Simulation summary

ordered LiI₀.₅Cl₀.₅ (P4/mmm, No. 123) by GGA-PBE → average volume per atom 23 Å^3/atom
AlBN2 (P-4m2) by PET-OMAD-S (machine-learned potential) → average volume per atom 8 Å^3/atom
β-molybdenum diboride (R3̄m, No. 166), (0001) plane strained biaxially by +1% by GGA-PBEsol → average volume per atom 9 Å^3/atom; vs experimental value: unstrained MoB2 (P6/mmm): volume = 8.36 Å³/atom (diffraction)
wurtzite InN (P63mc) by revPBE+D3(BJ) → average volume per atom 16 Å^3/atom; vs experimental value: volume = 15.39 Å³/atom (diffraction)
ZrTa2C3 (P-3m1) by GGA-PBEsol → average volume per atom 11 Å^3/atom
B2 ruthenium aluminide by r²SCAN → average volume per atom 13 Å^3/atom; vs experimental value: volume = 13.39 Å³/atom (diffraction)
magnesium silicide (Mg₂Si) (Fm3̄m, No. 225), (110) plane strained biaxially by +0.5% by GGA-PBEsol → average volume per atom 21 Å^3/atom; vs experimental value: unstrained Mg2Si (Fm-3m): volume = 21.22 Å³/atom (diffraction)
hcp magnesium metal (P6₃/mmc, No. 194) by PET-OMat-S (machine-learned potential) → average volume per atom 23 Å^3/atom; vs experimental value: volume = 23.79 Å³/atom (diffraction)
ordered GaP₀.₅As₀.₅ (R3̄m, No. 166) by GFN1-xTB (tight binding) → average volume per atom 19 Å^3/atom
hexagonal-diamond germanium (P6₃/mmc, No. 194), starting from the lonsdaleite prototype by GFN1-xTB (tight binding) → average volume per atom 24 Å^3/atom; vs experimental value: Ge (Fd-3m): volume = 22.64 Å³/atom (298 K, diffraction)
wurtzite zinc telluride (P6₃mc, No. 186), uniaxially strained by +2.4% along [0001] by bond-order (force field) → average volume per atom 28 Å^3/atom; vs experimental value: unstrained ZnTe (P63mc): volume = 27.59 Å³/atom (diffraction)
TiGa2 (I4/mmm) by GGA-PBE → average volume per atom 17 Å^3/atom